- tetragonal PbTiO3 [P4mm]: PBEsol (remark: doubtful: it relaxed to a cell whose proportions differ from the given one's by over 8%) V/N 13 Å^3/atom; vs lab value: volume 12.63 Å³/atom (diffraction)
- Ni4LaCsAs4 [C2/m]: PBE V/N 20 Å^3/atom
- ZnPbO2 [P4mm]: rev-vdW-DF2 V/N 16 Å^3/atom
- AlWTi [P-6m2], at 7.5 GPa: RPBE V/N 16 Å^3/atom
- MoZrN2 [P-6m2], +1% biaxial strain in the (0001) plane: r2SCAN V/N 13 Å^3/atom
- CaZn2O3 [C2]: PBEsol V/N 13 Å^3/atom
- cubic perovskite potassium metaniobate, -1.2% uniaxial strain along [111]: PBE V/N 13 Å^3/atom; vs lab value: unstrained KNbO3 (P4mm): volume 12.98 Å³/atom (diffraction)
- brizziite (sodium metaantimonate), +1.2% biaxial strain in the (0001) plane: PBE V/N 14 Å^3/atom; vs lab value: unstrained NaSbO3 (R-3): volume 12.92 Å³/atom (diffraction)
- ordered Sn0.5Ge0.5 [P63mc]: PBE V/N 30 Å^3/atom
- Pb2ZrTiS6 [Amm2]: PET-OMat-S (machine-learned potential) V/N 25 Å^3/atom
- Cu2SrAs2 [P-3m1], -1.2% biaxial strain in the (0001) plane: CHGNet 0.3.0 (machine-learned potential) V/N 21 Å^3/atom
- Mo5TaN6 [C2/m]: MACE-MPA-0 (machine-learned potential) V/N 10 Å^3/atom